Computed values

Q: What does PBEsol give for TaB (space group Fm-3m)?
A: The volume per atom is 11.9 Å^3/atom.
In the lab, TaB (Cmcm) shows a volume of 11.21 Å³/atom (diffraction).

Task: estimate the PET-OMAD-S (machine-learned potential) result for BiCu₆SbSn₂ (space group P6̄m2).
Answer: volume per atom 17.9 Å^3/atom

Task: estimate the HSE06 result for BCdH₅ (space group C2/c).
Answer: volume per atom 10.5 Å^3/atom

Task: estimate the r2SCAN result for VCo2Sn (space group Fm-3m).
Answer: volume per atom 13.3 Å^3/atom
When it is measured, the volume is 13.37 Å³/atom (diffraction).

Q: What does PBEsol give for α-GaAgO2 (space group R-3m)?
A: The volume per atom is 11.9 Å^3/atom.
Measurements on GaAgO2 (Pna21) find a volume of 13.59 Å³/atom (293 K, diffraction).

Task: estimate the r2SCAN result for BiBrCaTe₂ (space group C2/m).
Answer: volume per atom 36.9 Å^3/atom

Task: estimate the PBEsol result for Cd₃Hg₂Se₄Te (space group Imm2) (-2% biaxial strain in the (100) plane) (remark: doubtful: it relaxed to a cell whose proportions differ from the given one's by over 8%).
Answer: volume per atom 29.1 Å^3/atom

Q: What does HSE06+D3 give for C₂₆H₁₆Se₂ (space group P2₁/c)?
A: The volume per atom is 10.7 Å^3/atom.

Q: What does r²SCAN+rVV10 give for CSe₂ (space group P4₂/mnm) (at 3 GPa)?
A: The volume per atom is 23.8 Å^3/atom.

Task: estimate the MACE-MPA-0 (machine-learned potential) result for NbSe₃Sr (space group Pm3̄m).
Answer: volume per atom 26.2 Å^3/atom

Task: estimate the MACE-MPA-0 (machine-learned potential) result for LaCrCl2F4 (space group I4/mmm).
Answer: volume per atom 23.9 Å^3/atom

Q: What does SOGGA give for InLa₂Pd₆ (space group P3̄m1)?
A: The volume per atom is 19.2 Å^3/atom.

Q: What does PBEsol give for Se₄Sn₃Te₂Zn₃ (space group P3m1)?
A: The volume per atom is 30.6 Å^3/atom.

Task: estimate the EAM (force field) result for Co₂Fe₉Pd (space group P4/mmm).
Answer: volume per atom 11.8 Å^3/atom

Q: What does r²SCAN+rVV10 give for Cr2OSeBr2 (space group Pmmn) (at 1 GPa)?
A: The volume per atom is 20.1 Å^3/atom.

Q: What does LDA give for BiCr₂Te₆ (space group P3̄1m) (no spin)?
A: The volume per atom is 26.0 Å^3/atom.

Q: What does TM give for YCuSi (space group P4/nmm) (at 1.5 GPa)?
A: The volume per atom is 17.6 Å^3/atom.
Experimentally, YCuSi (P63/mmc) at ambient pressure has a volume of 18.49 Å³/atom (diffraction).

Q: What does SevenNet-l3i5 (machine-learned potential) give for Ag₃HfNaTe₄ (space group P4̄3m)?
A: The volume per atom is 33.3 Å^3/atom.

Q: What does HSE06 give for PdRu₆ (space group R3̄m)?
A: The volume per atom is 13.5 Å^3/atom.

Q: What does MACE-MPA-0 (machine-learned potential) give for Cs₂LaO₆Ru (space group Fm3̄m)?
A: The volume per atom is 16.7 Å^3/atom.

Q: What does N12 give for Cd₂Hg₂Se₅Zn (space group I4̄m2) (-2% uniaxial strain along [001])?
A: The volume per atom is 27.5 Å^3/atom.

Q: What does MACE-MPA-0 (machine-learned potential) give for Ba4ZnAg2Al (space group Cm) (remark: doubtful: it relaxed to a cell whose proportions differ from the given one's by over 8%)?
A: The volume per atom is 36.7 Å^3/atom.

Task: estimate the LDA result for H₃Se₂ (space group P1).
Answer: volume per atom 14.3 Å^3/atom

Q: What does PBEsol give for AlAs₂Ga₃P₂ (space group Cm) (at 3 GPa)?
A: The volume per atom is 20.7 Å^3/atom.